| Compound | Space group | System | Theory | Remark | Result | experiment |
|---|---|---|---|---|---|---|
| HgZn2Te3 (mercury zinc telluride) | C2 | mercury-site gallium (Ga_Hg), 1 in 4 | HSE06 | - | calculated widest DOS gap near the Fermi level EF 0.381 eV; calculated occupied-unoccupied gap 0.000 eV | - |
| Rb3CrH6 | Fm-3m | Cs substituting for Rb (12-fold site), 1 in 12 | PBEsol | - | calculated widest DOS gap near the Fermi level EF 1.799 eV; calculated occupied-unoccupied gap 1.799 eV | - |
| La3CuSiS7 | P63 | sulfur-site chlorine (Cl_S) (site 3 of 3), 1 in 28 | HSE06 | - | calculated widest DOS gap near the Fermi level EF 2.597 eV; calculated occupied-unoccupied gap 0.000 eV | - |
| BeAg2SiS4 | I-4 | silicon-site antimony (Sb_Si), 1 in 5 | HSE06 | - | calculated widest DOS gap near the Fermi level EF 1.234 eV; calculated occupied-unoccupied gap 0.700 eV; net magnetic moment of the simulation cell (spin only) 1 μ_B; maximum spin magnetic moment on a single atom 0.136 μ_B | - |
| Hf3SnSSe7 | P3m1 | - | DSH | - | calculated widest DOS gap near the Fermi level EF 1.361 eV; calculated occupied-unoccupied gap 1.361 eV | - |
| RbSr2O6I | R-3 | Te substituting for I, 1 in 4 | B3PW91 | - | calculated widest DOS gap near the Fermi level EF 3.422 eV; calculated occupied-unoccupied gap 1.163 eV; net magnetic moment of the simulation cell (spin only) 1 μ_B; maximum spin magnetic moment on a single atom 0.151 μ_B | - |
| In2Ga5P6As | P1 | neutral gallium monovacancy (V_Ga) (site 1 of 5), 42-atom cell | DD-RSH-CAM | doubtful | calculated widest DOS gap near the Fermi level EF 1.275 eV; net magnetic moment of the simulation cell (spin only) 3 μ_B; maximum spin magnetic moment on a single atom 0.238 μ_B | - |
| TlCdZrF7 (thallium cadmium zirconium fluoride) | Cmcm | neutral thallium monovacancy (V_Tl), 40-atom cell | DD-RSH-CAM | - | calculated widest DOS gap near the Fermi level EF 4.860 eV; calculated occupied-unoccupied gap 3.495 eV; net magnetic moment of the simulation cell (spin only) 1 μ_B; maximum spin magnetic moment on a single atom 0.523 μ_B | - |
| In2TeS | - | freestanding sheet | rev-vdW-DF2 | - | calculated widest DOS gap near the Fermi level EF 0.847 eV; calculated occupied-unoccupied gap 0.847 eV | - |
| Al3PAsSb | C222 | neutral antisite phosphorus on the arsenic sublattice (P_As), 72-atom cell | PBEsol | - | calculated widest DOS gap near the Fermi level EF 0.882 eV; calculated occupied-unoccupied gap 0.882 eV | - |
| Ac2NOCl | P3m1 | - | HSE06 | - | calculated widest DOS gap near the Fermi level EF 2.726 eV; calculated occupied-unoccupied gap 2.726 eV | - |
| CuInSnS4 thiospinel | Imma | sulfur-site tellurium (Te_S) (next to 1 Cu, 2 In and 1 Sn), 1 in 16 | DD-r2SCANH | - | calculated widest DOS gap near the Fermi level EF 0.819 eV; calculated occupied-unoccupied gap 0.819 eV | undoped CuInSnS4 (alloy, Fd-3m): band gap 1.58 eV (80 K, photoluminescence) |